* MgAl2O4 spinel in Fd-3m: r2SCANh (remark: of the electrons alone, at long wavelengths) index of refraction 1.69, Δn 0.000; vs observed: refractive index = 1.72 (mean index)
* Cu1 Dy1 Ge1 in P6_3mc: rev-vdW-DF2 E_form -0.72 eV/atom
* Cu1 Mn1 O2 in C2/m: DFT-r2SCAN average volume per atom 11.4 Å³ per atom; vs observed: volume = 11.38 Å³/atom (diffraction)
* Lu5 Sn3 in P6_3/mcm: r2SCAN, corrected for spin-orbit coupling E_form -0.74 eV/atom
* Mn1 O4 Pb2 in P-42_1c: r2SCAN0 average volume per atom 14.9 Å³ per atom; vs observed: volume = 14.98 Å³/atom (diffraction)
* As1 Ce1 Rh1 in Pnma: HSEsol local spin moment on Ce 0.96 μB
* bowieite (Rh2S3), on the r2SCAN structure: DD-RSH-CAM with spin-orbit coupling theoretical electronic band gap 0.98 eV; vs observed: band gap = 0.8 eV (300 K, thermal activation)
* Ge3 O11 Pb5 in P3: vdW-DF2 a 10.597 Å, lattice parameter c 11.094 Å; vs observed: a = 10.229, c = 10.663 Å (298 K, diffraction)
* kyawthuite (BiSbO4) in C2/c: RPBE (remark: of the electrons alone, at long wavelengths) index of refraction 2.35, Δn 0.189
* Li2 O3 Si1 in Cmc2_1, on the r2SCAN structure: G0W0 from PBE theoretical E_g^dir 8.99 eV
* P1 Re2 in Pnma: rVV10 a 5.610 Å, unit-cell parameter b 2.983 Å, lattice parameter c 10.213 Å; vs observed: a = 5.54, b = 2.939, c = 10.04 Å (diffraction, on the paper's own axes)
* H4B2O4 in P21/c: PET-MAD (a learned potential that was trained on r2SCAN), at its own relaxed structure and not DFT's E_form -1.43 eV/atom; vs observed: H4B2O4 (phase not stated): formation enthalpy = -1410 kJ/mol (single crystal, 298.15 K, solution reaction calorimetry)